Calculated properties

We ran WC on cinnabar mercury(II) telluride (at 0.5 GPa) and found that its calculated bandgap is 0.33 eV. In experiments on HgTe (F-43m) at ambient pressure, the band gap is 0.0 eV (300 K).
When lanthanum aluminium oxide (LaAlO₃) (#74) is calculated with PBE, the one-third of the trace of the high-frequency dielectric tensor is 4.704 and the polarization-averaged long-wavelength refractive index is 2.169. Experiment gives LaAlO3 (perovskite, R-3c) an electronic permittivity of 4.51 (single crystal, FTIR reflectivity with factorized TO-LO fit). Experiment gives LaAlO3 (phase not stated) a refractive index of 4.98 (at 299792 nm, at 1 THz).
When NiCuAl3 (P3m1) (at 10 GPa) is calculated with PBE, the DOS near EF (about ±0.2 eV) is 0.190 states/eV per atom.
When Mn3FeSi4 (R3) (+2% uniaxial strain along [0001], other dimensions held) is calculated with PBE, the calculated bandgap is 0.00 eV.
We ran PBE on ordered LiTa₀.₅Nb₀.₅O₃ (#83) and found that its bulk modulus K is 147 GPa.
When GaAlAsSb (P3m1) is calculated with MACE-MPA-0 (machine-learned potential) (remark: without LO-TO splitting), the highest-frequency Γ mode without LO–TO splitting is 316 cm^-1.
We ran PBE on epsilon-silver vanadium oxide (-1.5% uniaxial strain along [001]) and found that its a is 15.56 angstrom, its unit cell dimension b is 3.570 angstrom, its lattice constant c is 9.429 angstrom, its density is 4.675 g/cm³, its mean nearest-neighbor separation is 1.792 angstrom and its minimum first-shell distance around Ag is 2.292 angstrom. As measured, Ag2V4O11 (C2/m) has a = 15.48, b = 3.582, c = 9.537 Å (on the paper's own axes).
When NiCo₂Fe (#123) is calculated with PBEsol, the min. optical phonon freq. at Γ (imag. as negative) is 195.4 cm^-1.
When ordered SbOBr₀.₅I₀.₅ (#99) is calculated with MACE-MPA-0+D3(BJ) (machine-learned potential), the min. optical phonon freq. at Γ (imag. as negative) is -42.78 cm^-1.
When 2H-SiC (P63mc) (started as wurtzite) is calculated with GFN1-xTB (tight binding), the Hill-averaged shear modulus GH is 132.9 GPa, the modulus of elasticity (Hill average) is 327.2 GPa, the relative energy E_rel (reference: P-6m2 structure) is -375.1 meV per atom, the Poisson's ratio (Hill) is 0.231 and the HV (empirical estimate) is 20.07 GPa. In the lab, SiC (phase not stated) shows a shear modulus of 187 GPa (ceramic), a Poisson's ratio of 0.19 (298 K) and a Knoop hardness of 2480 kgf/mm² (single crystal). In the lab, SiC (α, P63mc) shows a Young's modulus of 480 GPa (ceramic, hot-pressed).
When Ga₂PtRu (#123) is calculated with PET-OMat-S (machine-learned potential), the atomic volume is 14.5 A^3/atom.
We ran SevenNet-l3i5 (machine-learned potential) on PbAu₂PSb (#38) (+3% biaxial strain in the (001) plane) and found that its E_strain is 2.053 meV per atom and its mean in-plane normal stress in the tension-positive convention is 0.321 GPa.
When Ta3AlC2 (P63/mmc) (-1% biaxial strain in the (0001) plane) is calculated with PET-OMAD-S (machine-learned potential), the atomic volume is 12.9 A^3/atom. When unstrained Ta3AlC2 (P63/mmc) is measured, the volume is 13.18 Å³/atom (293 K, diffraction).
When BaMnPBi (#139) (-4.5% uniaxial strain along [001], other dimensions held) is calculated with PBE (remark: not the ground state), the DOS near EF (about ±0.2 eV) is 0.733 states/eV per atom, the spin polarization near the Fermi level is -20.92 %, the max. atomic spin moment ms is 3.297 μB, the E_strain is 13.54 meV per atom and the uniaxial stress σ (positive in tension) is -3.350 GPa.
When PbHgMn₄ (#187) (+1.2% biaxial strain in the (10-10) plane) is calculated with WC, the DOS near EF (about ±0.2 eV) is 0.899 states/eV per atom, the spin polarization near the Fermi level is 15.91 % and the max. atomic spin moment ms is 3.435 μB.
We ran PBE+U on NbVLiO₄ (#95) and found that its magnetization M is 0.00 μB/atom.
We ran r2SCAN on Zn₂CuIrSc₄ (#166) and found that its calculated bandgap is 0.00 eV.
When ordered Cd₀.₅Hg₀.₅Cl₀.₇₅I₁.₂₅ (#25) (+3% biaxial strain in the (001) plane) is calculated with PBE+D3(BJ), the electron effective mass m* is 0.24 m₀.
We ran r2SCAN on ordered SnZr₀.₅Ti₀.₅O₃ (#25) and found that its atomic volume is 13.8 A^3/atom.
We ran SevenNet-0 (machine-learned potential) on Al₅Rh₂Ru₃ (#123) (+1% biaxial strain in the (100) plane) and found that its E_strain is 2.048 meV per atom and its mean in-plane normal stress in the tension-positive convention is 2.293 GPa.
We ran PET-OMat-S (machine-learned potential) on Ga₂InN₃ (#119) (-1% uniaxial strain along [001]) and found that its min. optical phonon freq. at Γ (imag. as negative) is 125.1 cm^-1.
We ran LDA on tetragonal FeTe (P4/nmm) (remark: doubtful: it includes the strain energy of another functional's geometry) and found that its E_f is -0.04 eV per atom.
When Cu2SbBr (P3m1) is calculated with LDA, the E_f is 0.03 eV per atom.
When ordered Ta₀.₂Nb₀.₈N (#38) (+2.4% biaxial strain in the (010) plane, other dimensions held) is calculated with PBEsol, the mean nearest-neighbor separation is 2.246 angstrom, the minimum first-shell distance around Ta is 2.241 angstrom and the maximum first-shell bond length around tantalum is 2.247 angstrom.